Calculated properties

DFT-PBEsol predicts that Au (Fm-3m) has a density of 18.94 g/cc, an average nearest-neighbour interatomic distance of 2.901 Å, a lattice parameter along the a axis of 4.103 Å and an average distance from the Au site to its 12 nearest neighbors of 2.901 Å. In the lab, it shows a density of 19.3 g/cm³ (native gold) and a = 4.078 Å (fcc, 298 K).
rVV10 gives Pt3Se4Te2 (P3m1) an average volume per atom of 23.2 Å³ per atom.
MACE-MPA-0+D3(BJ) (machine-learned potential) gives AuInI4 (C2/m) (at 4 GPa) an average volume per atom of 29.6 Å³ per atom.
DFT-PBEsol gives wurtzite CdO (+1% (112̄0) biaxial strain) a lattice parameter along the a axis of 3.653 Å, a unit-cell parameter c of 5.742 Å, a density of 6.508 g/cc, an average nearest-neighbour interatomic distance of 2.194 Å, a minimum first-shell coordination distance d_min of Cd of 2.194 Å and a maximum first-shell bond length around cadmium of 2.216 Å. In the lab, unstrained CdO (cubic, Fm-3m) shows a density of 8150 kg/m³ (298 K).
DFT-PBE predicts that PtCoSi2 (P21) has an average distance from the Pt site to its 13 nearest neighbors of 2.717 Å.
DFT-PBE predicts that Fe1 Nb1 O6 Pb2 (P4/mmm, tetragonal) has a net magnetic moment μ of 0.37 μB/atom.
SevenNet-0+D3(BJ) (machine-learned potential) gives ordered Mg₀.₅Cd₀.₅Te (R3m, rhombohedral) an average volume per atom of 33.8 Å³ per atom.
WC predicts that ordered Hf₀.₅Zr₀.₅NbN₂ (Pmm2, orthorhombic) has a mean density of states in a window of roughly ±0.2 eV centred on E_F of 0.436 states/eV per atom.
DFT-PBE predicts that Cu1 O2 Sc1 (P6₃/mmc, hexagonal) (cell parameters taken from CuGaO₂) has a softest optical mode frequency at q = 0 (negative if unstable) of 26.74 cm^-1, a mean high-frequency relative permittivity of 6.393, a direction-averaged n(0) of 2.528 and a n_e − n_o of -0.164.
SevenNet-0+D3(BJ) (machine-learned potential) predicts that LaScBi2O6 (R3) (remark: doubtful: the cell is unstable against strain in DFT) has a C44 of 28.13 GPa, a Poisson's ratio (Hill) of 0.381, a polycrystalline longitudinal elastic wave velocity v_l of 3.900 km s⁻¹, a S-wave velocity of the polycrystalline material of 1.710 km s⁻¹ and a Debye temperature from elastic constants of 231.0 K.
DFT-PBEsol gives cubic perovskite CaRuO₃ (cell parameters taken from SrRuO₃) a net magnetic moment μ of 0.38 μB/atom.
DFT-PBEsol predicts that cubic SrTiO3 (Pm-3m) has a Poisson's ratio (Hill) of 0.238, a polycrystalline longitudinal elastic wave velocity v_l of 8.153 km s⁻¹, a S-wave velocity of the polycrystalline material of 4.782 km s⁻¹ and a Debye temperature from elastic constants of 694.1 K. Experimentally, it has a Poisson's ratio of 0.226 (perovskite, 298 K, Hill average of single-crystal elastic constants, ultrasonic pulse), a longitudinal speed of sound of 8.029 km/s (perovskite, cubic, 298 K, Hill average of single-crystal constants, ultrasonic pulse), a transverse speed of sound of 4.77 km/s (perovskite, isotropic aggregate value) and a Debye temperature of 689.6 K (perovskite, 298 K, from elastic constants, from room-temperature elastic constants).
DFT-PBEsol gives delta-Pd₂Al₃ a formation energy of -0.79 eV atom⁻¹.
DFT-PBE gives ordered Ga₀.₅Al₀.₅N (P3m1, trigonal) (-1% (0001) biaxial strain) a theoretical bandgap energy of 2.70 eV.
DFT-PBE gives a sheet of Hf1 S4 Sn1 a valence band maximum below the vacuum level of 6.60 eV.
revPBE gives N2 V1 W1 (P3m1, trigonal) (applied [11̄00]–[112̄0] shear of +1.8%) a mean density of states in a window of roughly ±0.2 eV centred on E_F of 0.864 states/eV per atom, a ΔE vs. the undeformed cell of 0.886 meV atom⁻¹ and a shear stress τ of 1.333 GPa.
revPBE predicts that B2 CuPd (Pm3̄m, cubic) (+1% (001) biaxial strain) has an average volume per atom of 14.0 Å³ per atom. Experiment gives unstrained CuPd (Pm-3m) a volume of 13.34 Å³/atom (diffraction).
DFT (r2SCAN) gives La2 O6 Sc1 Y1 (P3m1, trigonal) an average volume per atom of 14.4 Å³ per atom.
SevenNet-0 (machine-learned potential) gives Hf1 Nb2 O9 Pb3 (Cmmm, orthorhombic) a formation energy of -2.15 eV atom⁻¹.
PET-OMat-S+D3(BJ) (machine-learned potential) predicts that As3 N1 Si3 (P6₃/m, hexagonal) has an average volume per atom of 20.2 Å³ per atom.
SevenNet-l3i5 (machine-learned potential) gives AuAgPdSn (P3m1) a C11 of 58.22 GPa, a C12 of 97.72 GPa, a C13 of 64.41 GPa, a C33 of 144.1 GPa and a C44 of 23.59 GPa.
MACE-MPA-0 (machine-learned potential) predicts that AlNO4 (P21) has an energy relative to the P3121 phase of -15.41 meV atom⁻¹.
DFT-PBEsol gives Ba1 Fe1 Sn1 Te4 (I4̄, tetragonal) a net magnetic moment μ of 0.57 μB/atom.
HSE06@PBE gives Se (P3₁21, trigonal) a theoretical min. direct gap of 1.072 eV. Experimentally, it has a smallest direct gap of 1.95 eV (at an unstated temperature).